Computed values

Q: What does PBEsol give for GaAlN2 [P3m1] (+3% uniaxial strain along [0001]) (remark: without LO-TO splitting)?
A: The top zone-centre optical mode is 669 cm⁻¹.

Task: estimate the PET-OMat-S (machine-learned potential) result for O6Pb2ScTa [Amm2] ((001) plane strained biaxially by -2%) (remark: without LO-TO splitting).
Answer: top zone-centre optical mode 768 cm⁻¹
In the lab, unstrained O6Pb2ScTa (Fm-3m) shows a highest zone-centre phonon of 823 cm⁻¹ (single crystal, Raman scattering).

Task: estimate the SCAN result for GeO3Ti [Pm-3m] (remark: without LO-TO splitting).
Answer: top zone-centre optical mode 577 cm⁻¹

Task: estimate the PBE result for H4Li2Ni [I4/mmm] (remark: without LO-TO splitting).
Answer: top zone-centre optical mode 1865 cm⁻¹